Simulation summary

## Ag2CuC3N3Se2S (Cm)
BLYP+U+D3(BJ) results
theoretical bandgap energy: 2.03 eV

## cobalt hexafluorozirconate (R-3), at 3 GPa
DFT-r2SCAN results
cell volume per atom: 12.7 Å3/atom
measured: CoZrF6 (Fm-3m) at ambient pressure: volume = 15.93 Å³/atom (diffraction)

## LiRh (P-6m2)
HISS results
lowest optical phonon frequency at Γ (imaginary shown as negative): 179.2 1/cm

## ordered Ba0.5Sr0.5Au (P4/mmm)
DFT-r2SCAN results
electron-phonon resistivity at 300 K: 22.2 micro-ohm cm

## Au6LiAg intermetallic (Cmmm)
BEEF-vdW results
N(E) within ~0.2 eV of EF: 0.303 states/eV per atom

## cubic Laves phase Co2Zr
TM results
N(E) within ~0.2 eV of EF: 1.257 states/eV per atom

## BiIn2SbTe4 (P2/m)
DFT (LDA) results
incompressibility: 43 GPa

## calcium tin iodide (CaSnI4) (C2/m)
r2SCAN+rVV10 results
hole effective mass (harmonic mean over directions): 0.644 m₀

## cobalt disilicide (I4/mcm), at 1.5 GPa
GFN1-xTB (tight binding) results
remark: without LO-TO splitting
ω_max(Γ): 378 1/cm

## HgLi2SiSe2Te2 (Fmm2), +3.6% shear strain between [010] and [100]
PET-MAD-S 1.6 (machine-learned potential) results
remark: without LO-TO splitting
ω_max(Γ): 399 1/cm

## LaB2C2 (P4/mbm)
DFT-r2SCAN results
ΔEf: -0.57 eV atom⁻¹

## hafnium germanide (HfGe) (P6_3/mmc), started as wurtzite
HSE12s results
theoretical bandgap energy: 0.00 eV
measured: HfGe (Pnma): band gap = 0 eV (metallic, no gap)